Computed values

| crystal | space group | system | theory | remark | result | experimental value |
|---|---|---|---|---|---|---|
| C2Ga2Nb5Ti | Amm2, no. 38 | on the lattice of Zr5TiGa2C2 | DFT-HSE06 | - | calculated bandgap energy 0.00 eV | - |
| Mg2LiCd3Cu2 | C222 | - | SevenNet-l3i5 (machine-learned potential) | - | mean atomic volume 17.7 Å³/atom | - |
| BaO6Sn2Ti | P4mm, no. 99 | - | PBEsol+U | doubtful | harmonic average of the effective mass of holes over crystal directions 0.812 mₑ | - |
| AsSb2Te | P2/m, no. 10 | P2/m order with 67% unlike pairs | PBEsol+SOC | - | electronic DOS in a window of about ±0.4 eV centered on the Fermi energy 0.553 states/eV per atom | - |
| Sr2MgAl3 | Cm | - | DFT-r2SCAN | - | mean atomic volume 26.9 Å³/atom | Sr2MgAl3 (P63/mmc): volume 29.69 Å³/atom (293 K, diffraction) |
| RuGaCl6 | R-3 | -1.5% biaxial strain in the (0001) plane | DFT-HSE06 | - | net magnetization 0.12 μB per atom | - |
| In3Bi3Se7S | R3m | +1.5% biaxial strain in the (11-20) plane | PET-MAD-S 1.6 (machine-learned potential) | - | mean atomic volume 30.8 Å³/atom | - |
| Sc2AlNbO7 | C2/m | C2/m order with 0% unlike pairs | DFT-HSE06 | - | median energy of optical transitions 9.625 eV | - |